Q: What does PBEsol give for the (10-11) surface plane of Cu3 Ir2 (R-3m, rhombohedral) (film thickness 6.9 Å)?
A: The surface energy γ is 2.47 J m⁻².

Task: estimate the PBEsol result for a neutral Al-on-Ga antisite (site 2 of 3) in Ga3Al3PSb5 (Pmm2) (24-atom cell).
Answer: calculated width of the largest electronic gap close to EF 0.381 eV and calculated HOMO-LUMO energy gap ΔEHL 0.381 eV

Task: estimate the PBEsol result for a neutral vacant indium site (VIn) (site 5 of 5) in As4 Ga1 In5 P2 (P3m1, trigonal) (pure-element reservoirs, 48-atom supercell) (remark: doubtful).
Answer: E_form 2.89 eV

Task: estimate the BEEF-vdW result for a neutral vacant indium site (VIn) (site 3 of 7) in As4 In7 P1 Sb2 (R3m, rhombohedral) (pure-element reservoirs, 42-atom supercell) (remark: doubtful: it includes the strain energy of another functional's geometry).
Answer: E_form 0.70 eV

Task: estimate the PBEsol result for the (10-11) surface of Au4Zn (R-3m) (10.0 Å film).
Answer: E_vac − EF 4.91 eV

Q: What does PBEsol give for bismuth substituting for tellurium (BiTe) in Cd2 Mg2 Se3 Te1 (R3m, rhombohedral) (1 of 4 replaced) (remark: doubtful: the moment doesn't fit the electron count, so bands are partly filled on this k-mesh)?
A: The total spin magnetic moment of the cell is 0.556 Bohr magnetons and the max. atomic spin moment ms is 0.147 Bohr magnetons.

Task: estimate the PBEsol+D3(BJ) result for demicheleite-(Cl) (BiSCl) (Pnma, orthorhombic).
Answer: calculated width of the largest electronic gap close to EF 1.730 eV and calculated HOMO-LUMO energy gap ΔEHL 1.730 eV
In experiments on it, the band gap is 1.89 eV (experimental value quoted from Springer Materials).

Q: What does vdW-DF2 give for Co1 In8 (P31m, trigonal)?
A: The density of states within about 0.4 eV of the Fermi energy is 0.542 states/eV per atom.

Task: estimate the HSE06 result for the (1 1 0) surface plane of F6 Fr2 In1 Na1 (Fm-3m, cubic) (film thickness 6.4 Å).
Answer: calculated electronic band gap 6.80 eV

Task: estimate the LDA result for the (1 1 0) surface plane of Ba1 Cd1 (Pm-3m, cubic) (film thickness 11.7 Å) (remark: doubtful: it includes the strain energy of another functional's geometry).
Answer: surface energy γ 0.52 J m⁻²

Q: What does PET-OMat-S (machine-learned potential) give for a neutral vacant silicon site (VSi) (site 7 of 8) in Ge5 Si8 Sn1 (Cm, monoclinic) (pure-element reservoirs, 28-atom supercell)?
A: The E_form is 2.49 eV.

Task: estimate the HSE06 result for the (0 0 1) surface plane of O5 Sc2 Sr2 (C2/m, monoclinic) (film thickness 11.1 Å).
Answer: electron affinity 1.61 eV

Q: What does HSE06 give for a neutral vacant germanium site (VGe) in Ge1 La1 Zr1 (P4/nmm, tetragonal) (pure-element reservoirs, 24-atom supercell) (remark: doubtful: it includes the strain energy of another functional's geometry)?
A: The E_form is 3.45 eV.

Q: What does LDA give for a neutral Sb-on-Te antisite in Sb3Te2 (R-3m) (65-atom cell, Te-rich) (remark: doubtful: it includes the strain energy of another functional's geometry)?
A: The E_form is 0.70 eV.

Task: estimate the r²SCAN+rVV10 result for the (0 1 0) surface plane of Al6 Cu1 Ni1 Pt2 (Cm, monoclinic) (film thickness 8.3 Å) (remark: doubtful).
Answer: density of states within about 0.2 eV of the Fermi energy 0.360 states/eV per atom

Task: estimate the r2SCAN result for the (100) surface of Ca2Pd6Sb (C2/m) (19.0 Å film).
Answer: E_vac − EF 3.85 eV

Task: estimate the PBEsol result for chromium substituting for titanium (CrTi) in corundum-type Ti2O3 (R-3c, rhombohedral) (x_Cr = 12.5%).
Answer: density of states within about 0.4 eV of the Fermi energy 0.556 states/eV per atom, near-EF spin polarization 6.67 %, total spin magnetic moment of the cell 2.346 Bohr magnetons and max. atomic spin moment ms 2.120 Bohr magnetons

Task: estimate the MGGAC result for a sheet of MgSn2O3 (Pmmn) (1 layer).
Answer: calculated electronic band gap 3.20 eV

Q: What does r2SCAN give for iron substituting for rhodium (FeRh) in arsenopyrite-type RhP2 (1 of 12 replaced)?
A: The calculated width of the largest electronic gap close to EF is 0.434 eV and the calculated HOMO-LUMO energy gap ΔEHL is 0.000 eV.
As measured, undoped RhP2 (P21/c) has an optical gap of 1.0 eV (300 K, direct, approximate).

Task: estimate the vdW-DF3-opt2 result for Bi1 Ga4 In1 (P6/mmm, hexagonal) (remark: doubtful).
Answer: density of states within about 0.2 eV of the Fermi energy 0.327 states/eV per atom

Task: estimate the HSE06 result for Mg2Hg8S2Te7Se (Pm) (remark: doubtful: it includes the strain energy of another functional's geometry).
Answer: formation energy referenced to the R3m phases of MgHg4SSe4 and MgHg4STe4 -10.00 meV atom⁻¹

Task: estimate the PBEsol result for the (1 0 0) surface plane of In1 Nb1 Ta1 (I4mm, tetragonal) (film thickness 3.5 Å).
Answer: density of states within about 0.2 eV of the Fermi energy 1.623 states/eV per atom

Task: estimate the PBEsol result for the (010) surface of Sc6Te3SeS2 (C2/m) (11.6 Å film).
Answer: density of states within about 0.2 eV of the Fermi energy 0.616 states/eV per atom

Task: estimate the HSE06 result for the (1 0 0) surface plane of Al1 N1 Ni1 Sc1 (P4/nmm, tetragonal) (film thickness 5.0 Å).
Answer: calculated electronic band gap 0.00 eV